First-principles data

trigonal As1 Au1 Pb1 [#156] (on the lattice of AuSnAs) was studied in GGA-PBEsol, where its lowest optical phonon at the zone centre (negative if imaginary) equals 88.92 cm⁻¹.
Within HSE, rhombohedral manganese [#166] (+1% biaxial strain in the (0001) plane) (remark: doubtful: the cell may not be fully relaxed) is found to have a lowest optical phonon at the zone centre (negative if imaginary) of -42.44 cm⁻¹.
rhombohedral Ge3 S1 Se4 Sn2 [#160] was studied in PET-OMat-S (machine-learned potential), where its lowest optical phonon at the zone centre (negative if imaginary) equals 34.09 cm⁻¹.
Within GGA-PBEsol, monoclinic Al3 Ga1 N4 [#12] (at 8 GPa) is found to have a lowest optical phonon at the zone centre (negative if imaginary) of 204.7 cm⁻¹, a mean lattice thermal conductivity at 300 K of 32.21 W/(m K) and a mean lattice thermal conductivity at 300 K with a single isotope of each element of 32.49 W/(m K).
Within MACE-MPA-0 (machine-learned potential), monoclinic Cs1 In2 Na1 O2 [#8] is found to have a lowest optical phonon at the zone centre (negative if imaginary) of 46.98 cm⁻¹.
cubic Bi1 Co1 Zr1 [#216] (+2% uniaxial strain along [110]) was studied in r²SCAN, where its lowest optical phonon at the zone centre (negative if imaginary) equals 170.6 cm⁻¹, its mean lattice thermal conductivity at 300 K equals 16.25 W/(m K) and its mean lattice thermal conductivity at 300 K with a single isotope of each element equals 16.59 W/(m K). In the lab, unstrained Bi1 Co1 Zr1 (F-43m) shows a thermal conductivity of 9 W/(m K) (polycrystal, 295 K, less the electrons' part).
Pb8S3Se4Te [R3m] was studied in PET-MAD-S 1.6 (machine-learned potential), where its lowest optical phonon at the zone centre (negative if imaginary) equals 20.12 cm⁻¹.
LuAu2GaS4 [I-4] was studied in HSE, where its lowest optical phonon at the zone centre (negative if imaginary) equals -35.03 cm⁻¹.
Within HSE06+D3(BJ), rhombohedral tin disulfide [#166] is found to have a lowest optical phonon at the zone centre (negative if imaginary) of 27.93 cm⁻¹.
Within r²SCAN, cubic Fe4 Hf1 Mg1 [#216] is found to have a lowest optical phonon at the zone centre (negative if imaginary) of 107.0 cm⁻¹.
orthorhombic Bi1 S3 Sb1 [#31] was studied in r2SCAN+D3(BJ), where its lowest optical phonon at the zone centre (negative if imaginary) equals 18.54 cm⁻¹.
orthorhombic Al3 As3 Ga1 P1 [#38] (-1.5% biaxial strain in the (001) plane) was studied in r²SCAN, where its lowest optical phonon at the zone centre (negative if imaginary) equals 74.91 cm⁻¹, its mean lattice thermal conductivity at 300 K equals 48.12 W/(m K) and its mean lattice thermal conductivity at 300 K with a single isotope of each element equals 48.96 W/(m K).